Ga2AlB3N6 (space group R3)
functional: LDA
hole mass (harmonic mean over directions): 1.171 m_e

boron antimonide, two-dimensional (2D) nanosheet, biaxially strained in plane by -1%
functional: HSE06@PBE
calculated band gap: 0.50 eV

CaAl2ZrO6 (calcium aluminum zirconium oxide) (space group Imm2)
functional: PBEsol
volume: 9.9 Å³ per atom

ZrSnS4 (zirconium tin sulfide), two-dimensional (2D) nanosheet, biaxially strained in plane by +0.5%
functional: HSE06@PBE
calculated band gap: 1.15 eV

indium monotelluride (space group R3m)
functional: PBEsol
calculated band gap: 0.16 eV
experimental value: InTe (I4/mcm): band gap = 0.22 eV (polycrystal, optical absorption)

ZrNbF6 (space group Fm-3m)
functional: r2SCAN
density of states within about 0.2 eV of the Fermi level: 1.029 states/eV per atom

CdCaC2O6 (space group R-3)
functional: MACE-MPA-0 (machine-learned potential)
formation energy: -1.99 eV per atom

In2As3Al3N8 (space group Pm)
functional: PBEsol
calculated smallest direct gap: 0.703 eV

SnSi2 (tin silicide) (space group P-3m1)
functional: PBEsol
density of states within about 0.2 eV of the Fermi level: 0.312 states/eV per atom

InGaAlP3 (indium gallium aluminum phosphide) (space group Cm)
functional: RPBE
mean electron effective mass: 0.13 electron masses

Cu2SnF6 (space group P-31m)
functional: PBE
remark: doubtful: the cell is unstable against strain in DFT
elastic constant C11: 88.20 GPa
elastic constant C12: 69.58 GPa
elastic constant C13: 70.65 GPa
elastic constant C33: 102.3 GPa
elastic constant C44: -32.29 GPa

aluminum nitride, two-dimensional (2D) nanosheet
functional: PBE
mean distance to the nearest neighbour: 1.807 Å
height between the outermost atoms: 0.000 Å
lattice constant a: 3.129 Å
mean distance from the Al site to its 3 nearest neighbours: 1.807 Å

aluminum antimonide
functional: optB88-vdW
shear modulus (Hill average): 30.26 GPa
Young's modulus (Hill average): 75.15 GPa
elastic constant C11: 77.09 GPa
elastic constant C12: 34.13 GPa
elastic constant C44: 38.08 GPa
experimental value: shear modulus = 33 GPa (polycrystal, 298 K), Young's modulus = 79.4 GPa (zincblende, isotropic polycrystal average), C11 = 87.69 GPa (single crystal, 298 K), C12 = 44.3 GPa (cubic ZnS structure), C44 = 41.5 GPa (single crystal, 298 K, adiabatic)

Ga2BP3 (space group Imm2)
functional: PET-MAD-S 1.6 (machine-learned potential)
bulk modulus: 100 GPa

HfTi3Si4 (hafnium titanium silicide) (space group Pm), ε_biax = -1.5% in the (001) plane
functional: PET-MAD-S 1.6 (machine-learned potential)
volume: 15.1 Å³ per atom

ZnCdGe2O6 (space group R3)
functional: PBEsol
lowest optical phonon at the zone centre (negative if imaginary): 109.3 cm⁻¹
mean electronic relative permittivity: 4.570
long-wavelength refractive index (mean over directions): 2.138
birefringence (extraordinary less ordinary index): -0.025

CaSe2 (calcium selenide) (space group I4/mmm), [001] axis strained uniaxially by +2%
functional: PBE+D3(BJ)
volume: 25.6 Å³ per atom

NiFBr (space group R3m)
functional: rev-vdW-DF2
density: 5.153 g/cm³
mean distance to the nearest neighbour: 2.261 Å
lattice constant a: 3.408 Å
lattice constant c: 15.15 Å
mean distance from the F site to its 3 nearest neighbours: 2.169 Å

intermetallic MnFePtNi (space group Pmmm), ε_biax = -2.4% in the (001) plane
functional: LDA
lattice constant a: 3.499 Å
lattice constant b: 3.508 Å
lattice constant c: 3.738 Å
density: 13.19 g/cm³
mean distance to the nearest neighbour: 2.477 Å
shortest distance from Pt to its first shell of neighbours: 2.477 Å

CdSiTe2 (space group P-6m2)
functional: rev-vdW-DF2
volume: 31.5 Å³ per atom

Mg5S4Se (space group R3m)
functional: MACE-MPA-0 (machine-learned potential)
lowest optical phonon at the zone centre (negative if imaginary): 42.09 cm⁻¹

CuAu-ordered GaAlAs2 (space group P-4m2)
functional: PET-OMat-S (machine-learned potential)
volume: 23.7 Å³ per atom

Ruddlesden-Popper Sr2SnO4 (space group I4/mmm), -1.5% biaxial strain in the (001) plane
functional: PBE
energy relative to the unstrained cell: 4.720 meV/atom
mean in-plane stress, positive in tension: -3.251 GPa

zincblende lead sulfide
functional: rev-vdW-DF2
energy relative to the rocksalt structure: 275.1 meV/atom